Calculated properties

Calculations on PdPtNi2Si4 (Pm, no. 6) (under uniaxial strain of +4.5% in the [010] direction) with DFT (PBEsol) yield a volume of 13.5 Å³/atom.
Calculations on wurtzite BN (under uniaxial strain of +1.5% in the [0001] direction) with DFT-LDA yield a volume of 5.8 Å³/atom. In the lab, unstrained BN (F-43m) shows a volume of 5.91 Å³/atom (diffraction).
With DFT (PBE), we obtain for HfWVC3 (P-3m1) (at 10 GPa) a volume of 10.3 Å³/atom.
Calculations on Ru5PdGe2Si (Amm2) (at 3 GPa) with DFT (PBEsol) yield a volume of 13.8 Å³/atom.
With DFT-LDA, we obtain for W2SSe3 (P-6m2, no. 187) (under uniaxial strain of -2% in the [11-20] direction) a volume of 18.6 Å³/atom.
Calculations on OsRuAs4 (P2/m, no. 10) (under uniaxial strain of +0.75% in the [001] direction) with DFT (PBE) yield a volume of 17.4 Å³/atom.
Calculations on MnAu2 (I4/mmm, no. 139) with DFT (PBE) yield a volume of 16.9 Å³/atom.
With PBE+U, we obtain for NaGaO2 (R-3m) a volume of 10.8 Å³/atom. Experiment gives NaGaO2 (Pna21) a volume of 13.12 Å³/atom (diffraction).
Calculations on Cs2KInI6 (Fm-3m, no. 225) (under biaxial strain of +2.4% in the (001) plane) with DFT (PBEsol) yield a volume of 48.8 Å³/atom.
With DFT (PBEsol), we obtain for Zn2SSe (Cm, no. 8) a volume of 20.8 Å³/atom.
With DFT (PBE), we obtain for CdZnTe2 (R3m, no. 160) a volume of 32.5 Å³/atom.
Calculations on Li2Se (Fm-3m) (at 4 GPa) with PET-OMat-S+D3(BJ) (machine-learned potential) yield a volume of 15.3 Å³/atom. When Li2Se (Fm-3m) at ambient pressure is measured, the volume is 18.05 Å³/atom (diffraction).
Calculations on CoPt2Ni3 (Cm, no. 8) (under biaxial strain of +2.4% in the (100) plane) with DFT (PBEsol) yield a volume of 12.4 Å³/atom.
With PET-OMat-S (machine-learned potential), we obtain for perovskite KNiF3 (under uniaxial strain of -1.2% in the [110] direction) a volume of 13.4 Å³/atom.
With DFT (PBE), we obtain for RuCuAl4 (I422) (+1% uniaxial strain along [110]) a volume of 15.6 Å³/atom.
Calculations on V4CN3 (P3m1) with DFT (PBE) yield a volume of 10.9 Å³/atom.